Formula  Symmetry  Functional  PBEsol orientation-averaged coefficient of linear thermal expansion α at 300 K in the full quasiharmonic approximation [×10⁻⁶ K⁻¹]  lab value
Heusler Pd₂HfAl  No. 225  PBEsol, fully quasi-harmonic  13.8  linear thermal expansion coefficient 14 10⁻⁶/K (cubic Heusler, 293 to 723 K, high-temperature powder x-ray diffraction)